Computed values

monoclinic ordered Mg0.5Zn0.5GeAs2 [Pc] by rev-vdW-DF2 → hole mass (harmonic mean over directions) 0.094 m_e
orthorhombic CdPt2In [Pmm2] by BEEF-vdW (remark: without LO-TO splitting) → top optical phonon 160 cm⁻¹
monoclinic ordered Lu2S2Te0.5Se0.5 [C2/m] by MACE-MPA-0+D3(BJ) (machine-learned potential) → volume 25 Å³ per atom
wurtzite magnesium telluride [P63mc], -3% strain applied along the [11-20] axis by PBEsol (remark: without LO-TO splitting) → top optical phonon 266 cm⁻¹
orthorhombic Ba2Cu3S5 [Cmmm] by PBEsol → volume 23 Å³ per atom
CdSnPAs [I212121] by N12 (remark: doubtful: the gap is so narrow that the bands may be crossed or inverted) → computed smallest direct gap 0.129 eV
orthorhombic Ti5Sn [Cmmm] by GAM → density of states within about 0.2 eV of the Fermi level 1.287 states/eV per atom
monoclinic Li3H3I2ClBr3 [Cm], (001) in-plane biaxial strain of -0.5% by r2SCAN → lowest optical phonon at the zone centre (negative if imaginary) 29.37 cm⁻¹, mean electronic relative permittivity 2.823, long-wavelength refractive index (mean over directions) 1.680
MoCuNi2 [I4/mmm] by PBEsol → volume 12 Å³ per atom
monoclinic In2GaBi3 [Cm] by optB88-vdW → density of states within about 0.2 eV of the Fermi level 0.466 states/eV per atom
trigonal Ta2Nb2CN [P3m1], (11-20) in-plane biaxial strain of -1% by HSE06 → volume 13 Å³ per atom
cubic Cs2AgTlF6 [Fm-3m] by GAM → volume 21 Å³ per atom
FrK3I4 [Cmmm] by HSE06 (remark: without LO-TO splitting) → top optical phonon 111 cm⁻¹
CuAu-ordered Ga0.5Al0.5N [P-4m2], 7.5 GPa by PBEsol → volume 11 Å³ per atom
orthorhombic ordered CdSe0.6Te0.4 [Imm2], (010) in-plane biaxial strain of -0.8% by HSE06 → computed smallest direct gap 1.292 eV, energy relative to the unstrained cell 0.925 meV/atom, mean in-plane stress, positive in tension -0.589 GPa [measured: CdSe0.6Te0.4 (hexagonal, P63mc): band gap 1.55 eV (film, optical absorption)]
rhombohedral ordered Ge0.125Si0.875C [R3m] by HSE06 → mean electron mass 0.54 electron masses